{"formula": "NaMnCr3S6", "sg": "#5", "xc": "HSE", "maximum local magnetic moment [μB]": 4.50, "μ0M [T]": 0.82, "min(E_non-FM) − EFM [meV per magnetic atom]": 12}
{"formula": "Bi4NiCoO8", "sg": "#103", "xc": "r2SCAN+U", "maximum local magnetic moment [μB]": 2.51, "μ0M [T]": 0.00, "min(E_non-FM) − EFM [meV per magnetic atom]": -1}
{"formula": "Ba2EuBiO6", "sg": "#148", "xc": "HSE", "maximum local magnetic moment [μB]": 5.87, "μ0M [T]": 0.43, "min(E_non-FM) − EFM [meV per magnetic atom]": 0.0}
{"formula": "Rb2CrI4", "sg": "Cmce", "xc": "r2SCAN+rVV10", "remark": "the magnetic order is undecided", "maximum local magnetic moment [μB]": 3.74, "μ0M [T]": 0.16, "min(E_non-FM) − EFM [meV per magnetic atom]": 0.0}
{"formula": "Ca5V4O9", "sg": "#12", "xc": "GGA-PBEsol", "maximum local magnetic moment [μB]": 1.90, "μ0M [T]": 0.00, "min(E_non-FM) − EFM [meV per magnetic atom]": -280}
{"formula": "LaNiO3", "sg": "#167", "xc": "r2SCAN+U", "maximum local magnetic moment [μB]": 1.24, "μ0M [T]": 0.20, "absolute spin polarisation at the Fermi level [%]": 100}
{"formula": "Pb2FeMoO6", "sg": "#225", "xc": "r2SCAN+rVV10", "maximum local magnetic moment [μB]": 3.76, "μ0M [T]": 0.38, "absolute spin polarisation at the Fermi level [%]": 100, "min(E_non-FM) − EFM [meV per magnetic atom]": 113}
{"formula": "double perovskite La2MgMnO6", "xc": "GGA-PBE", "maximum local magnetic moment [μB]": 2.39, "μ0M [T]": 0.00, "min(E_non-FM) − EFM [meV per magnetic atom]": -6}
{"formula": "BaZnTl", "sg": "#194", "xc": "r²SCAN", "maximum local magnetic moment [μB]": 0.09, "μ0M [T]": 0.07, "absolute spin polarisation at the Fermi level [%]": 12, "min(E_non-FM) − EFM [meV per magnetic atom]": 19}
{"formula": "MnZnAl", "sg": "I4mm", "xc": "r²SCAN", "maximum local magnetic moment [μB]": 3.33, "μ0M [T]": 0.00, "absolute spin polarisation at the Fermi level [%]": 0.0, "min(E_non-FM) − EFM [meV per magnetic atom]": -29.3}
{"formula": "SrMnIrO6", "sg": "#163", "xc": "r²SCAN", "maximum local magnetic moment [μB]": 2.41, "μ0M [T]": 0.00}
{"formula": "CeMnNi4", "sg": "#216", "measured": "saturation moment per atom = 0.8233 μB (cubic MgCu4Sn-type, 2 K, magnetization)", "xc": "r²SCAN", "maximum local magnetic moment [μB]": 4.12, "μ0M [T]": 0.71, "absolute spin polarisation at the Fermi level [%]": 49, "min(E_non-FM) − EFM [meV per magnetic atom]": 100}
{"formula": "Sr2FeRuO6", "sg": "#12", "xc": "r²SCAN", "maximum local magnetic moment [μB]": 3.78, "μ0M [T]": 0.00, "min(E_non-FM) − EFM [meV per magnetic atom]": -90}
{"formula": "KMo2O5", "sg": "#65", "xc": "r2SCAN+U", "maximum local magnetic moment [μB]": 0.83, "μ0M [T]": 0.00, "absolute spin polarisation at the Fermi level [%]": 0.0, "min(E_non-FM) − EFM [meV per magnetic atom]": -54}
{"formula": "Co8O(PO4)4Cl3", "sg": "P1", "xc": "HSE", "maximum local magnetic moment [μB]": 2.84, "μ0M [T]": 0.03}
{"formula": "K3Na2Mn3F12", "sg": "#25", "xc": "r2SCAN+U", "maximum local magnetic moment [μB]": 4.08, "μ0M [T]": 0.21, "absolute spin polarisation at the Fermi level [%]": 21, "min(E_non-FM) − EFM [meV per magnetic atom]": -12}
{"formula": "TlWF6", "sg": "R-3m", "xc": "r²SCAN", "remark": "the magnetic order is undecided", "maximum local magnetic moment [μB]": 0.43, "μ0M [T]": 0.09, "min(E_non-FM) − EFM [meV per magnetic atom]": 0.0}
{"formula": "KNiF4", "sg": "R-3", "xc": "r2SCAN+U", "maximum local magnetic moment [μB]": 1.02, "μ0M [T]": 0.14, "min(E_non-FM) − EFM [meV per magnetic atom]": 4}
{"formula": "Pt2CoGa", "sg": "I4/mmm", "xc": "r²SCAN", "maximum local magnetic moment [μB]": 2.04, "μ0M [T]": 0.46, "absolute spin polarisation at the Fermi level [%]": 6, "min(E_non-FM) − EFM [meV per magnetic atom]": 95}
{"formula": "NiMnWO6", "sg": "#102", "xc": "r2SCAN+U", "maximum local magnetic moment [μB]": 2.59, "μ0M [T]": 0.00, "min(E_non-FM) − EFM [meV per magnetic atom]": -20}
{"formula": "YbPtF6", "sg": "#148", "xc": "r²SCAN", "maximum local magnetic moment [μB]": 0.77, "μ0M [T]": 0.00}
{"formula": "Cs3GdI2Cl4", "sg": "#15", "xc": "GGA-PBE", "maximum local magnetic moment [μB]": 6.87, "μ0M [T]": 0.17, "min(E_non-FM) − EFM [meV per magnetic atom]": 0.0}
{"formula": "CoMnF6", "sg": "#5", "xc": "PBE+U", "maximum local magnetic moment [μB]": 3.23, "μ0M [T]": 0.00, "min(E_non-FM) − EFM [meV per magnetic atom]": -63}
{"formula": "2H-BaMnO3", "sg": "P63/mmc", "measured": "ordered moment = 1.31 μB (for Mn, 1.7 K, neutron powder diffraction)", "xc": "r2SCAN+U", "maximum local magnetic moment [μB]": 2.54, "μ0M [T]": 0.00, "min(E_non-FM) − EFM [meV per magnetic atom]": -106.4}